Compound; Space group; Case; Theory; Remark; Calculated energy band gap [eV]; experiment
CsBi2F7; Cmmm; -0.75% uniaxial strain along [001]; DD-RSH-CAM; -; 7.19; -
monoclinic MgSbO₂F; P2₁/m; under uniaxial strain of -1% in the [001] direction; r2SCANh; -; 4.39; -
CdZnSe2; P3m1; -; HLE17; -; 1.59; CdZnSe2 (alloy, F-43m): band gap = 2.1 eV (experimental value quoted from Adachi's 2009 compilation)
trigonal CsTiO₆I; P312; -; DFT (PBEsol); -; 1.88; -
Ba3In2P4; C2/c; -; DFT (PBEsol); -; 1.14; -
cubic Ni₄TiGe₃; Im3̄m; -; mBEEF; -; 0.00; -
half-Heusler NbIrGe; -; under uniaxial strain of +1.5% in the [111] direction; r2SCAN50; -; 3.59; -
orthorhombic Cu₂ZnSiS₂Se₂; Fmm2; -3% biaxial strain parallel to (001), zero out-of-plane strain; DD-r2SCANH; -; 2.45; -
tetragonal ordered Ge₀.₅Si₀.₅TiSb; P4̄m2; -; PBEsol+DMFT; -; 0.00; -
monoclinic ordered BeSiP₁.₅Sb₀.₅; C2; -; HSE06 hybrid DFT; -; 1.40; -
orthorhombic Mo₂PtRh; Pmm2; -; BEEF-vdW; -; 0.00; -
trigonal ordered Sc₀.₁₂₅Ga₀.₃₇₅Al₀.₅N; P3m1; -; mTASK; -; 3.96; -
orthorhombic AgHSe; Aem2; +2% (100) biaxial strain; HSE06+D3(BJ); doubtful: it relaxed to a cell whose proportions differ from the given one's by over 8%; 1.99; -
Na3TeO4Cl; P-43m; -; HSE06 hybrid DFT; -; 4.51; -
rhombohedral stannic selenide; R3̄m; -; DD-RSH-CAM; -; 1.13; SnSe2 (phase not stated): band gap = 1.0 eV (single crystal, indirect, forbidden transitions, optical absorption)
trigonal ordered LiBa₀.₅Ca₀.₅Sb; P3̄m1; -; vdW-DF3-opt2; -; 0.30; -
D022 tantalum trialuminide; -; +2% biaxial strain parallel to (001), zero out-of-plane strain; SCAN; -; 0.00; unstrained TaAl3 (I4/mmm): band gap = 0 eV (metallic, no gap)
monoclinic AlIn₃N₂PAs; Cm; -; r2SCAN meta-GGA; -; 0.00; -
orthorhombic ordered Ga₀.₅Al₀.₅N; Pmc2₁; -; HSE06 hybrid DFT; -; 4.42; -
hexagonal MgScAu₂; P6₃/mmc; -; HSE06 hybrid DFT; -; 0.00; -
tetragonal Pb₄PBiO; I4mm; constrained to the Ba₄PBiO lattice; HSE06 hybrid DFT; -; 0.42; -
tetragonal MgYScPd₂; I4̄m2; -; DFT (PBEsol); -; 0.00; -
monoclinic AlSBr; C2/m; -; r2SCAN+rVV10; -; 3.68; -
trigonal PNO; P3₂; -; DSH; -; 8.87; -